DFT results

formula, symmetry, system, theory, remark, result, lab value
Cs2HgF5, P4/mmm, -, PET-MAD-S 1.6 (machine-learned potential), -, formation energy -2.21 eV per atom, -
MgScSe2, R-3m, -, DFT (PBEsol), -, elastic constant C13 50.52 GPa; elastic constant C33 118.5 GPa; elastic constant C44 54.78 GPa; Drude plasma energy (mean over directions) 3.553 eV; Drude plasma energy (in the basal plane) 3.813 eV; Drude plasma energy (along c) 2.964 eV, -
Ta6BSi2, P-62m, -, DFT (PBEsol), -, lowest optical phonon at the zone centre (negative if imaginary) -80.07 cm⁻¹, -
AgZrSe2, P-3m1, -, HISS, -, lowest optical phonon at the zone centre (negative if imaginary) 49.74 cm⁻¹, -
Ga3AlSb3As, Pm, -, hybrid DFT (HSE06), -, volume 27.5 Å³ per atom, -
8H-SiC, P63mc, +3% uniaxial strain along [1-100], DFT-LDA, -, volume 10.4 Å³ per atom, "unstrained SiC (8-layer polytype, P63mc): volume 10.34 Å³/atom (diffraction)"
Zr2S, P63/mmc, -, r2SCAN+SOC, -, density of states within about 0.2 eV of the Fermi level 0.390 states/eV per atom, -
full-Heusler TiFe2Ge, Fm-3m, on the lattice of TiFe2Si, DFT (PBEsol), -, lowest optical phonon at the zone centre (negative if imaginary) 269.2 cm⁻¹, -
zinc-blende beryllium selenide, -, +3% biaxial strain in the (001) plane, PET-OMat-S (machine-learned potential), -, "energy relative to the unstrained cell 12.58 meV/atom; mean in-plane stress, positive in tension 3.775 GPa", -
CClN, Pmmn, at 6 GPa, DFT-LDA, -, volume 13.7 Å³ per atom, CClN (Pmmn) at ambient pressure: volume 21.63 Å³/atom (diffraction)
ZrAuIn, P63mc, -, PET-OMat-S (machine-learned potential), -, lowest optical phonon at the zone centre (negative if imaginary) 61.67 cm⁻¹, -
BaCdSe2, P63/mmc, -, HSE12+SOC, -, computed smallest direct gap 2.195 eV; hole mass (harmonic mean over directions) 0.397 m_e; shear modulus (Hill average) 15.45 GPa; Young's modulus (Hill average) 42.05 GPa; elastic constant C11 68.12 GPa; elastic constant C12 48.03 GPa, -
TiO2 (titania), I4/mmm, -, rigid-ion Morse (force field), -, volume 24.2 Å³ per atom, "TiO2 (P42/mnm): volume 10.39 Å³/atom (300 K, diffraction)"
RbPtO6Cl, P312, -, r2SCAN+D3(BJ)-ATM, without LO-TO splitting, highest zone-center phonon 752 cm⁻¹, -
TiNbMoAl, P4mm, +3.6% shear strain between [001] and [110], DFT (r2SCAN), -, computed band gap 0.00 eV, -
Ta4CO, C2/m, -, SevenNet-0 (machine-learned potential), -, formation energy -0.86 eV per atom, -
BaAg2GeSSe3, P1, "+2% uniaxial strain along [100], other dimensions held", PET-OMat-S (machine-learned potential), -, "energy relative to the unstrained cell 1.740 meV/atom; uniaxial stress, positive in tension 0.978 GPa", -
SrAu3Ga2, P6/mmm, -, DFT (PBEsol), -, density of states within about 0.2 eV of the Fermi level 0.439 states/eV per atom; shear modulus (Hill average) 29.05 GPa; Young's modulus (Hill average) 78.69 GPa; elastic constant C11 112.4 GPa; elastic constant C12 63.48 GPa; elastic constant C13 80.06 GPa, -
wurtzite ZnO, P63mc, -2% biaxial strain in the (10-10) plane, DFT-LDA, -, "energy relative to the unstrained cell 5.352 meV/atom; mean in-plane stress, positive in tension -3.655 GPa", -
La2YFe3Si6, C2/m, -, DFT (r2SCAN), -, mean distance from Fe to its 6 nearest neighbours 2.331 Å, -
wolframite-type zinc molybdate, -, -, PET-OMat-S (machine-learned potential), -, lowest optical phonon at the zone centre (negative if imaginary) 92.43 cm⁻¹, -
Hf2Pt3, I4/mmm, -, AM05, -, volume 17.1 Å³ per atom, -
SrZnSi, I41md, -, DFT (r2SCAN), -, computed band gap 0.00 eV, -
Mg2Cu3Si, R-3m, -, DFT (PBEsol), -, formation energy -0.24 eV per atom, -
Al7P2As3Sb2, R3m, -, hybrid DFT (HSE06), -, computed band gap 1.02 eV, -
Cu2Al3, P-3m1, -, AM05, -, volume 14.5 Å³ per atom, -
Ba3MoO6, C2/m, -1% biaxial strain in the (010) plane, PET-MAD-S 1.6 (machine-learned potential), -, volume 16.7 Å³ per atom, -
Ba2AuIn3, Cm, -, hybrid DFT (HSE06), -, lowest optical phonon at the zone centre (negative if imaginary) 33.71 cm⁻¹, -
NiSe6Br2, P-1, -, PBE0, -, computed band gap 2.49 eV, -
CaAuF5, P-1, -, DFT (r2SCAN), -, static dielectric constant 6.4, -
NbMo2Al9, Fmmm, -, DFT (r2SCAN), -, formation energy -0.36 eV per atom, -
Cd3ZnSe3Te, Cm, +0.75% uniaxial strain along [100], DFT (PBEsol), without LO-TO splitting, highest zone-center phonon 195 cm⁻¹, -